Computed values

Compound  Space group  System  Theory  Result  measured
C7H4F2Se  P21/m  -  r2SCAN+D3(BJ)-ATM  calculated Eg (direct) 1.487 eV  -
KLaHf2O6  P4/mmm  -  HSE  calculated Eg (direct) 5.244 eV  -
In5As3S3  Pmm2  ε_biax = +2.4% in the (010) plane  HSE  calculated Eg (direct) 1.024 eV; strain energy 8.295 meV atom⁻¹; mean biaxial stress (tension positive) 1.929 GPa  -
C8H18N2Te4  C2/m  2 GPa  HSE06+D3(BJ)  calculated Eg (direct) 1.010 eV; harmonic mean of the directional hole effective masses 3.011 mₑ  -
C8H8N4O2  P21/c  2 GPa  HSE06+D3  calculated Eg (direct) 5.626 eV  -
chalcopyrite copper aluminum sulfide  I-42d  -  revM06  calculated Eg (direct) 4.954 eV  band gap = 3.5 eV (chalcopyrite, direct)
α-trisilicon tetranitride  -  +1.8% shear, axes [0001] and [11-20]  r²SCAN  calculated Eg (direct) 5.363 eV  unstrained Si3N4 (P31c): optical gap = 5.6 eV (powder, diffuse reflectance edge)
SnBi2PbO6  R3  -  GW (G₀W₀@r2SCAN)  calculated Eg (direct) 3.018 eV  -
Bi3SbSeTe5  R3m  +3% biaxial strain in the (0001) plane  DFT-LDA  calculated Eg (direct) 0.199 eV  -
delafossite silver indium oxide  R-3m  +1.2% shear, axes [11-20] and [0001]  BLYP+D3  calculated Eg (direct) 1.054 eV  unstrained AgInO2 (3-layer polytype, R-3m): smallest direct gap = 3.0 eV (powder, diffuse reflectance)
H-type lanthanum pyrosilicate  P-1  -1.6% strain applied along the [010] axis  SCAN  calculated Eg (direct) 5.546 eV  -
Rb2SBr4  I4/mmm  -  PBEsol0  calculated Eg (direct) 3.885 eV  -
In2ZrI6  P-31m  3 GPa  GLLB-SC  calculated Eg (direct) 0.796 eV  -
Cd2Zn4SSe5  Cm  -  r2SCANh  calculated Eg (direct) 2.053 eV  -
BiSnPS6  R3  +3% biaxial strain in the (0001) plane, other dimensions held  rev-vdW-DF2  calculated Eg (direct) 0.760 eV  -
BaSrO2  P-6m2  +2% strain applied along the [11-20] axis  HSE06@PBE  calculated Eg (direct) 4.458 eV  -
chromium(VI) fluoride  R-3  -  r2SCAN+rVV10  calculated Eg (direct) 1.944 eV  -
InGa5Al2As8  C2  1.5 GPa  GLLB-SC  calculated Eg (direct) 1.368 eV  -
platinum monosulfide  P42/m  -  sX-LDA  calculated Eg (direct) 1.271 eV  PtS (P42/mmc): optical gap = 0.8 eV (298 K)
Hf3S5Te  P3m1  ε_biax = +3.6% in the (0001) plane  HSEsol  calculated Eg (direct) 0.712 eV  -
SnMoS4  -  sheet, +1.6% biaxial strain in its plane  HSE  calculated Eg (direct) 0.371 eV  -
sodium monouranate  Cmmm  -  HSE  calculated Eg (direct) 4.068 eV  -
C10H6In2F4N4  C2/m  -  HISS  calculated Eg (direct) 4.981 eV  -
Pb2HfZrO6  P4/mmm  same cell size and shape as Pb2HfTiO6  GW (G₀W₀@r2SCAN)  calculated Eg (direct) 3.067 eV  -
rhombohedral perovskite lanthanum aluminum oxide  -  ε_biax = -1% in the (10-10) plane  HSE  calculated Eg (direct) 5.207 eV; strain energy 3.121 meV atom⁻¹; mean biaxial stress (tension positive) -4.429 GPa  unstrained LaAlO3 (rhombohedral perovskite, R-3c): band gap = 5.5 eV (single crystal, 300 K, VUV optical absorption)
TiPt2S6  R-3  6 GPa  r²SCAN  calculated Eg (direct) 0.726 eV  -
Ag6PNbS8  P-4m2  -  HSE  calculated Eg (direct) 2.693 eV  -
SbInF6  R-3  -  HSE06@PBE  calculated Eg (direct) 4.721 eV  -
C8H5ClN4  P-1  -  HSE06+D3(BJ)  calculated Eg (direct) 3.941 eV  -
sodium hexafluoroplatinate(IV)  P-3m1  -  rev-vdW-DF2  calculated Eg (direct) 2.361 eV  -
cadmium(II) telluride  R3m  -  PBE0-1/3  calculated Eg (direct) 2.720 eV; isotropic shear modulus μ (Hill approximation) 15.15 GPa; VRH Young's modulus 40.54 GPa; elastic modulus C11 63.44 GPa; elastic modulus C12 33.42 GPa; elastic modulus C13 27.34 GPa  CdTe (F-43m): band gap = 1.49 eV (300 K), shear modulus = 14.2 GPa; CdTe (zincblende, F-43m): Young's modulus = 37 GPa
tungsten(IV) selenide  P-6m2  ε_biax = -3% in the (0001) plane  TM  calculated Eg (direct) 1.843 eV  unstrained WSe2 (2H, P63/mmc): smallest direct gap = 1.71 eV (77 K, A exciton transition energy, exciton binding not added)